| crystal | space group | functional | result | experiment |
|---|---|---|---|---|
| GaNi8Pb7I8O48 | P1, triclinic | HSE06 | formation enthalpy -0.7 eV atom⁻¹ | - |
| InSc2Te4 | Cmcm, orthorhombic | HSE06 | theoretical VBM–CBM gap 0.0 eV | - |
| defect chalcopyrite Ga2CdSe4 | - | HSEsol | V/N 25 A^3/atom | volume = 25.28 Å³/atom (diffraction) |
| CdCa2N2 | I4/mmm, tetragonal | r2SCANh | V/N 17 A^3/atom | - |